Computed values

DFT-PBEsol run on AlGa₃As₄ (space group Pmm2, #25), substitutional Si impurity at the Ga site (Si_Ga) (site 2 of 2), x_Si = 8.33% finished: lattice constant a = 4.024 Å, unit-cell parameter b = 8.047 Å, cell parameter along the c axis = 5.695 Å, doped-site bond distance d_avg, averaged over the 4 nearest neighbours = 2.405 Å, per-atom volume change ΔV/V0 = 0.176 %
DFT (LDA) run on CdMgSe₂(112̄0) surface (space group R3̄m, #166), d_slab = 3.9 Å finished: valence band maximum below the vacuum level = 5.58 eV
hybrid DFT (HSE06) run on SrPb2B3P3O15 (space group C2) finished: formation energy from the elements = -2.45 eV atom⁻¹
DFT-PBEsol run on BiInAuNi₃ (space group P3m1, #156) finished: near-Fermi-level density of states (DOS, window half-width ≈ 0.2 eV) = 0.444 states/eV per atom, VRH shear modulus G = 30.90 GPa, Young's modulus E in the Hill approximation = 86.37 GPa, elastic stiffness coefficient c11 = 193.9 GPa, elastic stiffness coefficient c12 = 126.2 GPa, elastic stiffness coefficient c13 = 101.7 GPa
DFT-PBEsol run on AuNb₇ (space group P4/mmm, #123), substitutional Ta impurity at the Nb site (Ta_Nb) (site 3 of 3), 1 out of 28 finished: substitutional energy = 0.00 eV
r2SCAN+rVV10 run on CoIr(112̄0) surface (space group P6̄m2, #187), d_slab = 4.0 Å (remark: doubtful: the cell isn't fully relaxed) finished: vacuum work function = 4.87 eV
r2SCAN+D3(BJ)-ATM+SOC run on IrYAsO (space group P4/nmm, #129), substitutional Pt impurity at the Ir site (Pt_Ir), 1 out of 8 finished: near-Fermi-level density of states (DOS, window half-width ≈ 0.4 eV) = 0.317 states/eV per atom
DFT-PBEsol run on TiIrCoAl (space group P4mm), (110) surface, 10.6 Å film finished: surface energy γ = 1.85 J m⁻²
optB88-vdW run on MoTiC, (11-20) film, approximately 8 Å thick finished: vacuum work function = 3.41 eV
HISS run on Pt7Ag6 (space group R-3m), (10-11) surface, 4.5 Å film finished: theoretical band gap = 0.00 eV
DFT-PBEsol run on ScGeO(100) surface (space group P4/nmm, #129), d_slab = 3.7 Å finished: vacuum work function = 4.20 eV
r2SCAN+SOC run on Bi₄Y₅S(001) surface (space group I4/m, #87), d_slab = 12.3 Å finished: vacuum work function = 3.47 eV
hybrid DFT (HSE06) run on Sc3CoZn2 (space group P4/mmm) finished: net magnetization = 0.06 μ_B/atom
r2SCAN+D3(BJ) run on Li5Tl2 (space group R-3m), neutral Li vacancy (site 1 of 3), 28-atom cell, Li-rich (remark: doubtful: it includes the strain energy of another functional's geometry) finished: ΔEf = 0.92 eV
MS-PBEl run on Ca5Pd2 (space group P-1), Ta substituting for Ca (4-fold site), 1 in 20 finished: near-Fermi-level density of states (DOS, window half-width ≈ 0.4 eV) = 0.706 states/eV per atom
optB88-vdW run on Li2CdGe (space group Fm-3m), neutral Ge vacancy, 32-atom cell, from the pure elements (remark: doubtful: it includes the strain energy of another functional's geometry) finished: ΔEf = 0.83 eV
DFT (r2SCAN) run on cubic Cu₃N, substitutional Sn impurity at the Cu site (Sn_Cu), 1 out of 24 (remark: doubtful) finished: substitutional energy = 1.10 eV
DFT-PBEsol run on Zn₂SiO₄ phase II, substitutional Cr impurity at the Si site (Cr_Si), 1 out of 4 finished: substitutional energy = 3.68 eV
optPBE-vdW run on ZnNi₄U (space group F4̄3m, #216), substitutional Cu impurity at the Ni site (Cu_Ni), 1 out of 16 finished: substitutional energy = 0.56 eV
DFT (LDA) run on K6O2Se (space group P-31m), (11-20) surface, 3.4 Å film finished: valence band maximum below the vacuum level = 2.08 eV
rVV10 run on W₂Nb₂Se₇Te (space group P1, #1) finished: near-Fermi-level density of states (DOS, window half-width ≈ 0.4 eV) = 0.533 states/eV per atom
r2SCAN+rVV10 run on Ga₃Ni₄Y₂Si (space group P4̄m2, #115), neutral antisite Ni on the Ga sublattice (Ni_Ga) (4-fold site), 30-atom simulation cell, with respect to the elemental phases finished: ΔEf = 0.98 eV
r2SCAN+D3(BJ) run on Zr₃S₂Se₄ (space group C2/m, #12), sheet, 3 ML finished: mean nearest-neighbor separation = 2.610 Å, geometric thickness (center to center of the outermost atoms) = 15.43 Å, mean interlayer distance = 6.114 Å
hybrid DFT (HSE06) run on ScLuO₂ (space group R3̄m, #166), substitutional S impurity at the O site (S_O), x_S = 3.12% (remark: doubtful) finished: theoretical energy gap between occupied and unoccupied states = 0.000 eV
DFT (LDA) run on Cs2Li2CdHgSe4 (space group C222) (remark: doubtful: it includes the strain energy of another functional's geometry) finished: formation energy from the elements = -1.02 eV atom⁻¹
vdW-DF3-opt2 run on BiSbGeO₅ (space group Cm, #8) (remark: doubtful: it includes the strain energy of another functional's geometry) finished: excess enthalpy over a mechanical mixture of Cmc21 Bi₂GeO₅ and Cmc21 Sb₂GeO₅ = 5.481 meV atom⁻¹
hybrid DFT (HSE06) run on Al₄Ga₂Ba, (110) film, thickness ≈ 9 Å, indices referred to the ordered cell (remark: doubtful) finished: near-Fermi-level density of states (DOS, window half-width ≈ 0.2 eV) = 0.293 states/eV per atom
DFT (r2SCAN) run on Cu₄Mn₃Ge₂(101̄0) surface (space group P6̄2m, #189), d_slab = 6.0 Å finished: near-Fermi-level density of states (DOS, window half-width ≈ 0.2 eV) = 0.453 states/eV per atom, spin polarization P close to the Fermi level = -22.86 %, max. atomic spin moment ms = 4.055 μB
DFT (r2SCAN) run on LaN2 (space group I4/mmm), neutral La interstitial, 24-atom cell finished: largest displacement of a host atom = 0.377 Å
BEEF-vdW run on MoO₃-II (space group P2₁/m, #11) (remark: doubtful: it relaxed to a cell whose proportions differ from the given one's by over 8%) finished: theoretical largest Eg near the Fermi energy = 2.288 eV, theoretical energy gap between occupied and unoccupied states = 2.288 eV [observed: MoO3 (Pnma): band gap 2.8 eV (powder, diffuse reflectance)]
optB88-vdW run on VTaN (space group P3m1, #156) finished: near-Fermi-level density of states (DOS, window half-width ≈ 0.4 eV) = 0.542 states/eV per atom
DFT (r2SCAN) run on RhTiAs, (110) film, thickness ≈ 8 Å, indices referred to the ordered cell finished: conduction band minimum below the vacuum level = 3.99 eV